First-principles data

LuRhSe₃ [Pnma] by r²SCAN → bulk modulus 87 GPa
IrLi [Pm3̄m] by PBE → volume 12.1 Å³/atom; vs measured: IrLi (P-6m2): volume = 13.36 Å³/atom (diffraction)
Ag₃S₄Sb [Cc] by r²SCAN → formation energy -0.14 eV/atom
Bi₄Na₅Se₉ [C2/m] by r²SCAN (remark: the magnetic order is undecided) → net magnetic moment 0.01 μB/atom
BaK₄P₂ [R3̄m] by r2SCAN+rVV10 → density 2.60 g/cm³, cohesive energy 2.38 eV/atom
orthorhombic Cu₂S₄SiZn by r2SCAN+rVV10 → density 4.09 g/cm³, energy above competing phases -16 meV/atom, cohesive energy 4.06 eV/atom; vs measured: density = 3.97 g/cm³ (orthorhombic wurtz-stannite, calculated from X-ray cell)
O₄ScW [P1̄] by r2SCANh → calculated band gap 1.89 eV
NbV2B6 [P6/mmm] by r²SCAN → volume 8.2 Å³/atom
Cl₁₀CoGd₆ [P1̄] by r2SCAN+rVV10 → spin polarisation of a current along its best direction 0.0 %, largest altermagnetic splitting 0.00 eV, mean altermagnetic splitting 0.000 eV
AsAu₃Se₃ [R3c] by HSE06 → calculated band gap 1.64 eV
CeO₁₃W₄ [I4/mmm] by r²SCAN → density 7.15 g/cm³, energy above competing phases 133 meV/atom, cohesive energy 6.46 eV/atom, states at Fermi level 0.13 per eV per atom
CdF₉Ni₂ [P1] by r2SCAN+U → largest atomic moment 0.92 μB, magnetisation 0.08 T, lead of parallel spins over the best other order 1 meV per magnetic atom